PET-OMat-S (machine-learned potential) gives tetragonal CuNa2SbS4 [#121] (remark: without LO-TO splitting) a highest-frequency Γ mode without LO–TO splitting of 335 1/cm.

r2SCAN predicts that cubic ordered Ta0.5Nb0.5Cr2 [#216] (lattice fixed to that of HfNbCr4) (remark: without LO-TO splitting) has a highest-frequency Γ mode without LO–TO splitting of 386 1/cm.

PBEsol predicts that orthorhombic InTeS [#63] (under an applied pressure of 3 GPa) (remark: doubtful: the k-mesh, or the interpolation on it, may be too coarse; without LO-TO splitting) has a highest-frequency Γ mode without LO–TO splitting of 256 1/cm.

HSEsol gives α-NiS (remark: without LO-TO splitting) a highest-frequency Γ mode without LO–TO splitting of 295 1/cm. In the lab, NiS (R3m) shows a highest zone-centre phonon of 370 cm⁻¹ (Raman).

PBEsol predicts that L12 ZrAl3 [Pm-3m] (remark: without LO-TO splitting) has a highest-frequency Γ mode without LO–TO splitting of 329 1/cm.

optPBE-vdW gives C15 LaRu2 [Fd-3m] (remark: without LO-TO splitting) a highest-frequency Γ mode without LO–TO splitting of 219 1/cm.

HSE06 predicts that trigonal EuMg2As2 [#164] (-0.5% biaxial strain parallel to (0001)) (remark: without LO-TO splitting) has a highest-frequency Γ mode without LO–TO splitting of 275 1/cm.

SOGGA predicts that CuAu-type InCuS2 (remark: without LO-TO splitting) has a highest-frequency Γ mode without LO–TO splitting of 308 1/cm. As measured, InCuS2 (I-42d) has a highest zone-centre phonon of 328 cm⁻¹ (infrared spectroscopy).

PBEsol predicts that NiAs-type CuSn (+2% biaxial strain parallel to (0001)) (remark: without LO-TO splitting) has a highest-frequency Γ mode without LO–TO splitting of 244 1/cm.

r2SCAN gives tetragonal TlCuMg4 [#97] (remark: without LO-TO splitting) a highest-frequency Γ mode without LO–TO splitting of 256 1/cm.

PBEsol predicts that rhombohedral InFeF6 [#148] (remark: not the ground state; without LO-TO splitting) has a highest-frequency Γ mode without LO–TO splitting of 594 1/cm.

PET-OMat-S (machine-learned potential) predicts that monoclinic AlLaTe2 [#6] (-1.2% strain applied along the [001] axis) (remark: without LO-TO splitting) has a highest-frequency Γ mode without LO–TO splitting of 272 1/cm.

PBEsol gives Ca2MgCrO6 [I4/m] (remark: without LO-TO splitting) a highest-frequency Γ mode without LO–TO splitting of 776 1/cm.

HSE06 predicts that Hf2InN [P63/mmc] (+2% biaxial strain in the (11-20) plane) (remark: without LO-TO splitting) has a highest-frequency Γ mode without LO–TO splitting of 541 1/cm.

PET-OMat-S (machine-learned potential) predicts that hexagonal CoIrNb [#194] (remark: without LO-TO splitting) has a highest-frequency Γ mode without LO–TO splitting of 232 1/cm.

PET-OMat-S (machine-learned potential) predicts that orthorhombic ordered Mg0.25Cd0.75Te [#25] (sheared by +3.6% between the [001] and [010] axes) (remark: without LO-TO splitting) has a highest-frequency Γ mode without LO–TO splitting of 243 1/cm.

PET-OMAD-S (machine-learned potential) predicts that orthorhombic ordered In0.5Ga0.5S [#31] (remark: without LO-TO splitting) has a highest-frequency Γ mode without LO–TO splitting of 352 1/cm.

PET-OMAD-S (machine-learned potential) gives hexagonal GaZnY [#186] (under an applied pressure of 8 GPa) (remark: without LO-TO splitting) a highest-frequency Γ mode without LO–TO splitting of 243 1/cm.

HSE06 predicts that rhombohedral ordered Mg0.4Cd0.6Se [#166] (sheared by +3.6% between the [1-100] and [11-20] axes) (remark: without LO-TO splitting) has a highest-frequency Γ mode without LO–TO splitting of 301 1/cm.

LDA gives α-IrV [#65] (+2.4% strain applied along the [010] axis) (remark: without LO-TO splitting) a highest-frequency Γ mode without LO–TO splitting of 346 1/cm.

MACE-MPA-0 (machine-learned potential) gives orthorhombic W3TiCN3 [#38] (remark: without LO-TO splitting) a highest-frequency Γ mode without LO–TO splitting of 593 1/cm.

PBEsol predicts that tetragonal TiSe2 [#136] (remark: without LO-TO splitting) has a highest-frequency Γ mode without LO–TO splitting of 321 1/cm.

PBEsol predicts that monoclinic ordered In0.25Ga0.25Al0.5P0.75As0.25 [#8] (remark: without LO-TO splitting) has a highest-frequency Γ mode without LO–TO splitting of 417 1/cm.

r2SCAN predicts that trigonal AgCo2Ru [#156] (remark: without LO-TO splitting) has a highest-frequency Γ mode without LO–TO splitting of 300 1/cm.

HSE06 predicts that HfZrIn [P4/nmm] (remark: without LO-TO splitting) has a highest-frequency Γ mode without LO–TO splitting of 179 1/cm.

PBEsol gives rhombohedral Ti2CAs [#166] (remark: without LO-TO splitting) a highest-frequency Γ mode without LO–TO splitting of 601 1/cm.

LDA predicts that cubic ScLiC [#216] (remark: without LO-TO splitting) has a highest-frequency Γ mode without LO–TO splitting of 534 1/cm.

r2SCAN gives monoclinic NbSi4GeC4 [#8] (remark: without LO-TO splitting) a highest-frequency Γ mode without LO–TO splitting of 833 1/cm.

PBEsol predicts that Au5In [R32] (remark: without LO-TO splitting) has a highest-frequency Γ mode without LO–TO splitting of 144 1/cm.

PET-OMat-S (machine-learned potential) gives HgZn3S2Te2 [R3m] (remark: without LO-TO splitting) a highest-frequency Γ mode without LO–TO splitting of 307 1/cm.

r2SCAN predicts that cubic SnCd [#221] (remark: without LO-TO splitting) has a highest-frequency Γ mode without LO–TO splitting of 79 1/cm.

PBEsol predicts that trigonal Ca3P2 [#164] (remark: without LO-TO splitting) has a highest-frequency Γ mode without LO–TO splitting of 275 1/cm.